Simulation summary

With PBEsol, we obtain for rhombohedral Zn3InScO6 (No. 160) (uniaxial strain ε = +2% along [11-20]) a hole mass (harmonic mean over directions) of 1.099 m_e, an energy relative to the unstrained cell of 1.898 meV/atom and a uniaxial stress, positive in tension of 2.515 GPa.

Calculations on orthorhombic CaTiAsBr (No. 25) with HSE06 yield a computed band gap of 0.00 eV.

Calculations on monoclinic InGaScAlO6 (No. 8) with r2SCANh yield a computed band gap of 4.04 eV.

Calculations on Pt2AgCu5 (Cmmm) with LDA yield a density of states within about 0.2 eV of the Fermi level of 0.378 states/eV per atom.

Calculations on trigonal Ga4Te2SeS (No. 156) with r2SCAN+D3(BJ) yield an energy of formation of -0.53 eV/atom.

With PBEsol, we obtain for tetragonal Pb2GaSbO6 (No. 123) a density of 9.301 g/cm³, a mean distance to the nearest neighbour of 2.109 Å, a lattice constant a of 3.955 Å, a lattice constant c of 8.009 Å and a mean distance from the Sb site to its 6 nearest neighbours of 1.975 Å.

With r2SCAN+rVV10, we obtain for 2H-WSe2 (P63/mmc) an elastic constant C33 of 48.27 GPa, an elastic constant C44 of 15.87 GPa and a Poisson's ratio (Hill average) of 0.208. Experimentally, WSe2 (2H, P63/mmc) has a C33 of 52.1 GPa (few layers, 300 K, Raman spectroscopy with linear chain analysis) and a C44 of 18.6 GPa (few layers, 300 K, Raman spectroscopy with linear chain analysis).

Calculations on SrFe9Ge4 (I4/mcm) with PBE yield a net moment of 1.27 μB/atom.

With GW (G₀W₀@PBEsol), we obtain for monoclinic Ga2AlSbAs2 (No. 6) a computed smallest direct gap of 0.881 eV.

With SevenNet-0 (machine-learned potential), we obtain for orthorhombic ScSn2TaO6 (No. 25) a lowest optical phonon at the zone centre (negative if imaginary) of -126.6 cm⁻¹.

With optB88-vdW, we obtain for rhombohedral graphite (C) (initial symmetry C2/m) a shear modulus (Hill average) of 112.4 GPa, a Young's modulus (Hill average) of 271.9 GPa, an energy relative to the diamond structure of 29.36 meV/atom and a Poisson's ratio (Hill average) of 0.210. Experimentally, C (diamond, Fd-3m) has a shear modulus of 535.7 GPa (298 K, isotropic average), a Young's modulus of 1000 GPa and a Poisson's ratio of 0.07 (298 K).

Calculations on Rb2SrPbBr6 (P21/c) (-3.6% uniaxial strain along [100]) with PBE yield a mean electron mass of 0.38 m_e.

Calculations on monoclinic InGaAl2O6 (No. 8) (+1.5% (010) biaxial strain) with LDA yield a computed band gap of 2.35 eV.

Calculations on CsAuSe (Cmcm) with MACE-MPA-0 (machine-learned potential) yield a volume of 38.8 Å³/atom. Experimentally, it has a volume of 35.34 Å³/atom (diffraction).

With PBEsol, we obtain for Al4P3Sb (Cm) (+3.6% shear strain between [010] and [001]) a computed smallest direct gap of 0.616 eV.

Calculations on rhombohedral CdAl2O4 (No. 160) with HSE06@PBE yield a computed band gap of 4.06 eV.

With LDA, we obtain for Mn2FeTe3 (R32) (-2.25% biaxial strain in the (0001) plane, other dimensions held) a density of states within about 0.4 eV of the Fermi level of 1.171 states/eV per atom, a spin polarisation near the Fermi level of -43.36 % and a largest spin moment on one atom of 3.267 μB.

With rigid-ion Morse (force field), we obtain for cubic MgZnAl4O8 (No. 216) (+3.6% (001) biaxial strain, out-of-plane dimension fixed) an energy relative to the unstrained cell of 32.05 meV/atom and a mean in-plane stress, positive in tension of 13.96 GPa.

Calculations on trigonal SnMgSeTe (No. 156) with PBE yield an energy of formation of -0.59 eV/atom.

With PBEsol, we obtain for orthorhombic SnGeO4 (No. 65) (under +5.4% shear between [001] and [010]) (remark: without LO-TO splitting) a top optical phonon of 775 cm-1.

With PET-OMAD-S (machine-learned potential), we obtain for CuAu-I AlGaAs2 a lowest optical phonon at the zone centre (negative if imaginary) of 78.48 cm⁻¹.

Calculations on tetragonal IrPtCuAl3 (No. 99) with MACE-MPA-0 (machine-learned potential) (remark: without LO-TO splitting) yield a top optical phonon of 345 cm-1.

With WC, we obtain for hexagonal HoB2 (No. 191) (-2% (0001) biaxial strain) a net moment of 1.28 μB/atom. As measured, HoB2 (P6/mmm) has a net moment of 3 μB/atom (in a field of 5 T, at 2 K, by magnetisation, on a single crystal).

With r2SCAN, we obtain for rhombohedral Sc3BN4 (No. 166) (remark: doubtful: the cell is unstable against strain in DFT) an elastic constant C11 of 95.21 GPa, an elastic constant C12 of 469.4 GPa, an elastic constant C13 of 110.8 GPa, an elastic constant C33 of 471.4 GPa and an elastic constant C44 of -35.87 GPa.